DFT results

MACE-MPA-0 (machine-learned potential) gives PbB2GeO6 (space group R-3, No. 148) an arithmetic mean of the Voigt and Reuss shear moduli of 54.05 GPa, a VRH Young's modulus of 140.9 GPa, a c11 of 263.8 GPa, a c12 of 77.99 GPa, a c13 of 83.26 GPa and a c33 of 126.9 GPa.

MACE-MPA-0 (machine-learned potential) predicts that La2RuAlO6 (space group P4/mmm) has an arithmetic mean of the Voigt and Reuss shear moduli of 66.18 GPa, a VRH Young's modulus of 179.4 GPa, a c11 of 329.1 GPa, a c12 of 162.0 GPa, a c13 of 138.2 GPa and a c33 of 331.9 GPa.

MACE-MPA-0 (machine-learned potential) gives Ag2CuSn (space group P3m1) an arithmetic mean of the Voigt and Reuss shear moduli of 13.47 GPa, a VRH Young's modulus of 37.86 GPa, a c11 of 78.71 GPa, a c12 of 58.50 GPa, a c13 of 57.08 GPa and a c33 of 101.0 GPa.

Stillinger-Weber (force field) predicts that Cd7HgSe6Te2 (space group Amm2, No. 38) has an arithmetic mean of the Voigt and Reuss shear moduli of 25.83 GPa and a VRH Young's modulus of 66.10 GPa.

r2SCAN+D3(BJ)-ATM gives WSSe (space group P-6m2) an arithmetic mean of the Voigt and Reuss shear moduli of 38.99 GPa, a VRH Young's modulus of 94.18 GPa, a c11 of 227.4 GPa, a c12 of 49.56 GPa and a c13 of 9.22 GPa.

PET-MAD-S 1.6 (machine-learned potential) predicts that Hg2SSe (space group P3m1, No. 156) has an arithmetic mean of the Voigt and Reuss shear moduli of 13.64 GPa, a VRH Young's modulus of 37.46 GPa, a c11 of 68.34 GPa, a c12 of 43.23 GPa, a c13 of 34.88 GPa and a c33 of 81.90 GPa.

MACE-MPA-0 (machine-learned potential) gives CsRbAgAsCl6 (space group F-43m, No. 216) an arithmetic mean of the Voigt and Reuss shear moduli of 7.83 GPa, a VRH Young's modulus of 21.19 GPa, a c11 of 34.13 GPa, a c12 of 19.10 GPa, a c44 of 8.04 GPa and a Poisson's ratio (Voigt–Reuss–Hill average) of 0.353.

Measurements on SiO2 (P42/mnm) find a shear modulus of 220 GPa (stishovite, 298 K, Voigt-Reuss-Hill average), a Young's modulus of 536.2 GPa (single crystal, Hill average of measured single-crystal constants), a C11 of 453 GPa (stishovite (rutile structure), 298 K), a C12 of 199 GPa (single crystal, Brillouin scattering), a C13 of 203 GPa (stishovite (rutile structure), 298 K) and a C33 of 776 GPa (stishovite (rutile structure), 298 K). rigid-ion Morse (force field) predicts that rutile-type SiO2 has an arithmetic mean of the Voigt and Reuss shear moduli of 144.5 GPa, a VRH Young's modulus of 373.1 GPa, a c11 of 458.1 GPa, a c12 of 127.2 GPa, a c13 of 247.6 GPa and a c33 of 601.7 GPa.

PBE+D3(BJ) gives Sc2S2Se (space group P-3m1) an arithmetic mean of the Voigt and Reuss shear moduli of 4.90 GPa, a VRH Young's modulus of 13.90 GPa, a c11 of 52.63 GPa, a c12 of 29.04 GPa and a c13 of 14.14 GPa.

rev-vdW-DF2 predicts that MoSeTe (space group P-6m2, No. 187) has an arithmetic mean of the Voigt and Reuss shear moduli of 33.35 GPa, a VRH Young's modulus of 80.33 GPa, a c11 of 151.4 GPa, a c12 of 36.25 GPa and a c13 of 12.45 GPa.

PET-MAD-S 1.6 (machine-learned potential) predicts that ZrNb4C2N3 (space group R3m, No. 160) has an arithmetic mean of the Voigt and Reuss shear moduli of 117.4 GPa, a VRH Young's modulus of 306.5 GPa, a c11 of 415.4 GPa, a c12 of 180.7 GPa, a c13 of 202.7 GPa and a c33 of 366.1 GPa.

As measured, BP (F-43m) has a shear modulus of 157 GPa (polycrystal, derived from nanoindentation modulus and X-ray bulk modulus), a Young's modulus of 362 GPa (polycrystal, nanoindentation) and a Poisson's ratio of 0.19. DFT-LDA gives BP (space group P-6m2, No. 187) an arithmetic mean of the Voigt and Reuss shear moduli of 48.84 GPa, a VRH Young's modulus of 120.1 GPa, a relative energy vs. the P63/mmc polymorph of 2.83 meV per atom and a Poisson's ratio (Voigt–Reuss–Hill average) of 0.229.

SevenNet-l3i5 (machine-learned potential) predicts that the Ta-Fe-Ni compound Ta6FeNi (space group Pm-3, No. 200) has an arithmetic mean of the Voigt and Reuss shear moduli of 66.32 GPa, a VRH Young's modulus of 180.3 GPa, a c11 of 346.6 GPa, a c12 of 146.7 GPa, a c44 of 50.12 GPa and a Poisson's ratio (Voigt–Reuss–Hill average) of 0.359.

PET-OMat-S (machine-learned potential) predicts that CdZnTe2 (cadmium zinc telluride) (space group P3m1, No. 156) has an arithmetic mean of the Voigt and Reuss shear moduli of 16.55 GPa, a VRH Young's modulus of 43.25 GPa, a c11 of 58.83 GPa, a c12 of 28.90 GPa, a c13 of 21.22 GPa and a c33 of 75.86 GPa.

PET-OMAD-S (machine-learned potential) gives Mg2Cd4Se3Te3 (space group P3m1) an arithmetic mean of the Voigt and Reuss shear moduli of 12.95 GPa, a VRH Young's modulus of 35.26 GPa, a c11 of 60.32 GPa, a c12 of 35.93 GPa, a c13 of 30.26 GPa and a c33 of 68.88 GPa.

SevenNet-l3i5 (machine-learned potential) predicts that ScGaAlN3 (scandium gallium aluminum nitride) (space group Cmmm, No. 65) has an arithmetic mean of the Voigt and Reuss shear moduli of 124.5 GPa, a VRH Young's modulus of 313.0 GPa, a largest normal-mode wavenumber at the simulation cell's Brillouin-zone center of 709.3 1/cm and an energy per atom referenced to the I4mm atomic arrangement of 9.907 meV per atom.

PET-MAD-S 1.6 (machine-learned potential) gives GaAlP2 (gallium aluminum phosphide) (space group P-4m2, No. 115) an arithmetic mean of the Voigt and Reuss shear moduli of 48.22 GPa, a VRH Young's modulus of 120.3 GPa, a c11 of 153.2 GPa, a c12 of 26.81 GPa, a c13 of 58.00 GPa and a c33 of 123.1 GPa.

PET-OMat-S (machine-learned potential) predicts that the W-Mo-Co-Ir compound WMoCo5Ir (space group Amm2, No. 38) has an arithmetic mean of the Voigt and Reuss shear moduli of 133.1 GPa, a VRH Young's modulus of 340.2 GPa, a Poisson's ratio (Voigt–Reuss–Hill average) of 0.278, a polycrystalline P-wave velocity of 5.746 km/s, a transverse wave speed cT in a polycrystalline solid of 3.187 km/s and a ΘD (elastic) of 459.8 K.

Measurements on Cu (Fm-3m) find a shear modulus of 46.4 GPa (annealed). Measurements on Cu (phase not stated) find a Young's modulus of 117 GPa (73 K). MACE-MPA-0 (machine-learned potential) gives hcp Cu an arithmetic mean of the Voigt and Reuss shear moduli of 46.20 GPa, a VRH Young's modulus of 124.0 GPa, a c11 of 200.0 GPa, a c12 of 117.8 GPa, a c13 of 75.38 GPa and a c33 of 235.4 GPa.

PET-OMat-S (machine-learned potential) gives the Fe-Pt-Pd compound FePt2Pd (space group Pmmm, No. 47) an arithmetic mean of the Voigt and Reuss shear moduli of 92.12 GPa, a VRH Young's modulus of 195.3 GPa, a Poisson's ratio (Voigt–Reuss–Hill average) of 0.060, a polycrystalline P-wave velocity of 3.494 km/s, a transverse wave speed cT in a polycrystalline solid of 2.390 km/s and a ΘD (elastic) of 320.0 K.

Experimentally, unstrained GaP (F-43m) has a shear modulus of 55.3 GPa (isotropic average of measured elastic constants) and a Young's modulus of 140 GPa. DFT (PBEsol) gives wurtzite GaP (at the lattice parameters of AlP) an arithmetic mean of the Voigt and Reuss shear moduli of 51.61 GPa, a VRH Young's modulus of 127.1 GPa, a c11 of 153.6 GPa, a c12 of 47.79 GPa and a c13 of 31.43 GPa.

PET-MAD-S 1.6 (machine-learned potential) gives YN (yttrium nitride) (space group F-43m, No. 216) an arithmetic mean of the Voigt and Reuss shear moduli of 38.27 GPa, a VRH Young's modulus of 103.1 GPa, a total energy with respect to the NaCl-type structure of 296.8 meV per atom, a Poisson's ratio (Voigt–Reuss–Hill average) of 0.347, a polycrystalline P-wave velocity of 5.908 km/s and a transverse wave speed cT in a polycrystalline solid of 2.858 km/s.

PET-OMAD-S (machine-learned potential) gives ZrSF2 (space group P4/mmm, No. 123) an arithmetic mean of the Voigt and Reuss shear moduli of 41.10 GPa, a VRH Young's modulus of 107.2 GPa, a c11 of 220.9 GPa, a c12 of 10.57 GPa, a c13 of 14.11 GPa and a c33 of 317.2 GPa.

As measured, GaAs (F-43m) has a shear modulus of 46.6 GPa and a Young's modulus of 119 GPa (single crystal). GFN1-xTB (tight binding) predicts that wurtzite GaAs (space group P63mc) has an arithmetic mean of the Voigt and Reuss shear moduli of 28.91 GPa, a VRH Young's modulus of 73.67 GPa, a c11 of 96.61 GPa, a c12 of 36.65 GPa, a c13 of 26.47 GPa and a c33 of 117.3 GPa.

In experiments on unstrained CoSi (P213), the C11 is 354.3 GPa (single crystal, 6.5 K, sound velocities), the C12 is 131.3 GPa (single crystal, 300 K) and the C44 is 118.5 GPa (single crystal, 6.5 K, sound velocities). PET-OMat-S (machine-learned potential) predicts that CoSi (cobalt silicide) (space group P213, No. 198) (at the lattice parameters of RhSi) has an arithmetic mean of the Voigt and Reuss shear moduli of 48.76 GPa, a VRH Young's modulus of 100.6 GPa, a c11 of 72.77 GPa, a c12 of 17.26 GPa, a c44 of 71.09 GPa and a Poisson's ratio (Voigt–Reuss–Hill average) of 0.031.

Experiment gives ZnS (F-43m) a shear modulus of 33 GPa (cubic, polycrystal, 293 K), a Young's modulus of 74 GPa (polycrystal, standard CVD), a C11 of 98.1 GPa (zinc blende), a C12 of 62.7 GPa (zinc blende) and a C44 of 46.1 GPa (at room temperature, on a single crystal). DFT (r2SCAN) predicts that zinc blende ZnS has an arithmetic mean of the Voigt and Reuss shear moduli of 34.47 GPa, a VRH Young's modulus of 89.96 GPa, a c11 of 103.2 GPa, a c12 of 63.76 GPa and a c44 of 50.04 GPa.

SevenNet-l3i5 (machine-learned potential) predicts that PtPdGeSi (space group Pm, No. 6) has an arithmetic mean of the Voigt and Reuss shear moduli of 28.72 GPa and a VRH Young's modulus of 80.69 GPa.

PET-OMAD-S (machine-learned potential) gives Ti2MoCN2 (space group P3m1, No. 156) an arithmetic mean of the Voigt and Reuss shear moduli of 141.1 GPa, a VRH Young's modulus of 360.2 GPa, a c11 of 452.6 GPa, a c12 of 153.2 GPa, a c13 of 199.1 GPa and a c33 of 409.8 GPa.

PET-OMat-S (machine-learned potential) gives CrNbHfN3 (chromium niobium hafnium nitride) (space group P3m1, No. 156) (remark: not the ground state) an arithmetic mean of the Voigt and Reuss shear moduli of 109.8 GPa, a VRH Young's modulus of 283.9 GPa, a c11 of 408.9 GPa, a c12 of 185.6 GPa, a c13 of 151.6 GPa and a c33 of 300.2 GPa.

DFT (PBEsol) predicts that rock-salt ScN (space group Fm-3m) has an arithmetic mean of the Voigt and Reuss shear moduli of 167.0 GPa, a VRH Young's modulus of 397.4 GPa, a c11 of 428.3 GPa, a c12 of 106.3 GPa, a c44 of 171.1 GPa and a Poisson's ratio (Voigt–Reuss–Hill average) of 0.190.

EAM (force field) predicts that the Fe-Co-Pt compound Fe3Co10Pt (space group P3m1, No. 156) has an arithmetic mean of the Voigt and Reuss shear moduli of 52.18 GPa, a VRH Young's modulus of 142.2 GPa, a c11 of 229.9 GPa, a c12 of 159.4 GPa, a c13 of 113.7 GPa and a c33 of 320.9 GPa.

EAM (force field) gives W3Ti2 (space group C2/m) an arithmetic mean of the Voigt and Reuss shear moduli of 92.02 GPa and a VRH Young's modulus of 237.7 GPa.